Calculated properties

| crystal | space group | case | theory | remark | result | measured |
|---|---|---|---|---|---|---|
| rocksalt cesium fluoride | - | +0.75% isotropic strain within the (001) plane | DFT (PBEsol) | - | E_strain 0.443 meV per atom; mean in-plane stress σ_∥ (positive = tensile) 0.382 GPa | - |
| ordered Hf₀.₇₅Ti₀.₂₅C | Pm3̄m, no. 221 | - | PET-OMAD-S (machine-learned potential) | - | ΔE_f -0.9 eV atom⁻¹ | - |
| CaAuO₂ | C2/m, no. 12 | - | DFT (PBEsol) | - | ΔE_f -1.6 eV atom⁻¹ | - |
| Au₂ZnSiSe₂S₂ | C2, no. 5 | - | DFT (r2SCAN) | without LO-TO splitting | top zone-centre optical mode 509 1/cm | - |
| V6CN2 | P-31m | - | HISS+SOC | - | calculated E_gap 0.0 eV | - |
| ordered Ga₀.₇₅Al₀.₂₅N | P4̄3m, no. 215 | +0.8% isotropic strain within the (001) plane | revTPSS | - | calculated smallest valence-to-conduction band gap at the same k-point 2.121 eV | Ga0.75Al0.25N (alloy, P63mc): band gap = 3.95 eV (film, 106 nm, 300 K, spectroscopic ellipsometry) |
| ZnInGe₃ | Cm, no. 8 | - | hybrid DFT (HSE06) | without LO-TO splitting | top zone-centre optical mode 241 1/cm | - |
| Ag₃TaSSe₃ | R3m, no. 160 | -1.5% isotropic strain within the (0001) plane | DFT (r2SCAN) | - | lattice parameter a 8.509 angstrom; lattice parameter c 11.18 angstrom; crystal density 5.496 g/cm3; mean nearest-neighbour (NN) spacing 2.451 angstrom; distance from tantalum to the closest atom in its first coordination shell 2.313 angstrom; distance from Ta to its farthest first-shell neighbor 2.473 angstrom | - |
| WNb | P4₂/mmc, no. 131 | - | hybrid DFT (HSE06) | - | DOS within ~0.2 eV of E_F 0.784 states/eV per atom | - |
| KCu₂NbS₄ | Ama2, no. 40 | - | DFT (LDA) | - | calculated E_gap 1.8 eV | - |
| Hg₃ZnSTe₃ | R3m, no. 160 | +1.2% isotropic strain within the (112̄0) plane | HISS | - | calculated smallest valence-to-conduction band gap at the same k-point 0.749 eV; E_strain 2.268 meV per atom; mean in-plane stress σ_∥ (positive = tensile) 0.997 GPa | - |
| NiC₂N₂SeS | Cm, no. 8 | ε = +3% along [010], all other strain components zero | rVV10 | - | lowest zone-centre optic mode frequency (negative when imaginary) 99.44 1/cm | - |
| coesite (SiO2) | C2/c | +0.5% biaxial strain in the (010) plane | DFT (PBEsol) | - | calculated E_gap 5.5 eV | unstrained SiO2 (phase not stated): band gap = 9.0 eV (indirect) |
| Ca₃SnPb₂Se₆ | C2/m, no. 12 | - | DFT (r2SCAN) | - | crystal density 5.654 g/cm3; mean nearest-neighbour (NN) spacing 3.001 angstrom; lattice parameter a 13.52 angstrom; length of lattice vector b 6.039 angstrom; lattice parameter c 8.551 angstrom; β angle of the conventional unit cell 108.4 degrees | - |
| MnFe5 | F-43m | at 5 GPa | DFT (PBEsol) | without LO-TO splitting | top zone-centre optical mode 486 1/cm | - |
| NaBeP | P4/nmm, no. 129 | - | hybrid DFT (HSE06) | - | calculated E_gap 2.2 eV | - |
| Ir₂Si | Fm3̄m, no. 225 | - | RPA@PBEsol | doubtful: it includes the strain energy of another functional's geometry | ΔE_f -0.4 eV atom⁻¹ | - |
| V₂Pd | Fd3̄m, no. 227 | - | PET-OMat-S (machine-learned potential) | - | arithmetic mean of the Voigt and Reuss shear moduli 70.15 GPa; Hill Young's modulus E_H 183.4 GPa; relative total energy (P4/nmm phase taken as zero) 102.3 meV per atom; ν_H 0.307; longitudinal wave velocity of the polycrystalline aggregate 5.520 km/s; polycrystalline transverse sound velocity 2.912 km/s | - |
| Bi₂SeO₆ | Ccce, no. 68 | - | MACE-MPA-0 (machine-learned potential) | without LO-TO splitting | top zone-centre optical mode 773 1/cm | - |
| Ca₃HfZr₂Sb₆ | Cm, no. 8 | - | DFT (PBEsol) | - | longitudinal wave velocity of the polycrystalline aggregate 3.895 km/s; polycrystalline transverse sound velocity 2.032 km/s; θ_D from the mean sound velocity 224.4 K | - |
| Sr₂AsCl | R3̄m, no. 166 | +2% isotropic strain within the (0001) plane | PBEsol+D3 | - | E_strain 4.114 meV per atom; mean in-plane stress σ_∥ (positive = tensile) 1.105 GPa | - |
| RbCdInBr₆ | P312, no. 149 | - | r2SCAN+D3(BJ)-ATM | - | lowest zone-centre optic mode frequency (negative when imaginary) 34.21 1/cm; average high-frequency dielectric constant 3.092; orientationally averaged refractive index in the long-wavelength limit 1.758; Δn (n_e − n_o) -0.136 | - |
| Na₄Ni₅Pd | Cm, no. 8 | - | DFT (r2SCAN) | doubtful | polycrystalline transverse sound velocity 2.323 km/s; θ_D from the mean sound velocity 296.1 K | - |
| SrMg₂SbBi | P3m1, no. 156 | - | DFT (LDA) | - | lowest zone-centre optic mode frequency (negative when imaginary) 65.76 1/cm | - |